First-principles data

Calculations on indium substituting for gallium (InGa) in GaAlO3 (space group No. 161) (1 out of 8) with PBE0@PBE yield a calculated widest band gap in the vicinity of the Fermi level of 5.787 eV and a calculated HOMO-LUMO gap of 5.787 eV. In experiments on GaAlO3 (alloy, R-3c), the band gap is 6.45 eV (film, XPS energy-loss onset).
Calculations on diamond-cubic Ge with Tersoff (force field) yield a volume per atom of 22.6 Å³/atom. As measured, it has a volume of 22.64 Å³/atom (298 K, diffraction).
With LDA, we obtain for the neutral sulfur vacancy (Vac_S) (next to 3 V) in CrVS4 (space group No. 187) (calculated in a cell of 24 atoms) (remark: doubtful) a M_tot per cell of 0.001 μ_B.
Calculations on a 2D slab of TaMoSe4 (space group No. 8) (1L) with PBE+D3(BJ) yield an average nearest-neighbor distance of 2.560 Å, a thickness t measured between outermost atomic centres of 3.366 Å, a lattice parameter a of 3.366 Å and a b lattice parameter of 5.835 Å.
With GGA-PBEsol, we obtain for a (311) thin film of Al (≈11-Å-thick layer) a lattice parameter a of 2.839 Å, a b lattice parameter of 9.415 Å, an average nearest-neighbor distance of 2.811 Å and a thickness t measured between outermost atomic centres of 9.619 Å.
With r2SCAN+rVV10, we obtain for RbPb2AsBr2 (space group No. 187) a lowest q = 0 optical phonon frequency ν_opt (minus sign if imaginary) of 40.35 1/cm.
With GGA-PBE, we obtain for indium substituting for tin (InSn) in Ni2AuSn (space group No. 123) (1 out of 8) a substitution energy E_sub of -0.13 eV.
Calculations on ScCu2AlO4(010) (space group No. 12) (slab thickness = 4.5 Å) with LDA yield a CBM depth below vacuum of 2.93 eV.
With LDA, we obtain for palladium at a substitutional site (PdAg) (site 1 of 2) in 4H-Ag (space group No. 194) (1 out of 36) (remark: doubtful) a substitution energy E_sub of -0.17 eV.
Calculations on SnZnSe2 (space group No. 160) with PBE+D3(BJ) (remark: doubtful) yield an electron band mass of 0.16 m0.
Calculations on Fe3Co2Ni (space group No. 123) with EAM (force field) yield a volume per atom of 11.4 Å³/atom.
Calculations on TeSe (space group No. 123) with LDA yield a DOS within ~0.4 eV of E_F of 0.586 states/eV per atom.
Calculations on the (100) surface of rutile VO2 (space group P42/mnm) (6.8 Å film) with GGA-PBEsol yield a WF of 5.67 eV. Experiment gives VO2 (P21/c) a work function of 4.81 eV.
Calculations on ZrGeSi4N8 (space group No. 6) with MACE-MPA-0+D3(BJ) (machine-learned potential) yield a highest Gamma-point phonon wavenumber of the calculated cell of 947.1 1/cm.
Calculations on In3GaSe6 (space group R3) with GGA-PBE yield a volume per atom of 25.6 Å³/atom.
Calculations on the (11-20) surface of CuPt-ordered InGaAs2 (space group R3m) (10.4 Å film) with HSE03 yield a calculated VBM–CBM gap of 1.20 eV. When Ga0.5In0.5As (alloy, F-43m) is measured, the band gap is 0.72 eV (polycrystal, 300 K, direct, n = 5e16 to 2.5e18 cm-3, photoconductivity).
With GGA-PBE, we obtain for carbon substituting for nitrogen (CN) (site 3 of 3) in Sc4AlN5 (space group No. 166) (1 out of 20) (remark: doubtful: it includes the strain energy of another functional's geometry) a substitution energy E_sub of 3.79 eV.
Calculations on a 2D slab of C (space group No. 166) (1L) with rev-vdW-DF2 yield an energy of cleavage of 0.33 J m-2.
With GGA-PBEsol, we obtain for AuSn2Sb2 (space group Aea2) (remark: doubtful) a DOS within ~0.2 eV of E_F of 0.490 states/eV per atom.
With r2SCAN+rVV10, we obtain for a neutral C vacancy (site 3 of 4) in GeSi4C4Sn (space group P3m1) (30-atom cell, from the pure elements) (remark: doubtful: it includes the strain energy of another functional's geometry) a ΔE_f of 2.86 eV.
With LDA, we obtain for B2 NiAl(110) (slab thickness = 12.1 Å) a WF of 4.80 eV. When the (110) surface of NiAl (Pm-3m) is measured, the work function is 4.81 eV (CsCl structure (B2), (110) face, photoemission low-energy cutoff).
With GGA-PBE, we obtain for TiS2(100) (space group No. 29) (slab thickness = 12.2 Å) a CBM depth below vacuum of 3.99 eV.
Calculations on Rh(111) (space group No. 225) (slab thickness = 11.1 Å) with GGA-PBEsol yield a WF of 5.31 eV. Experimentally, it has a work function of 5.6 eV ((111) face).
With GGA-PBEsol, we obtain for neutral magnesium on the scandium site (MgSc) in NaMg4Sc (space group No. 216) (calculated in a cell of 24 atoms) a DOS within ~0.4 eV of E_F of 0.721 states/eV per atom.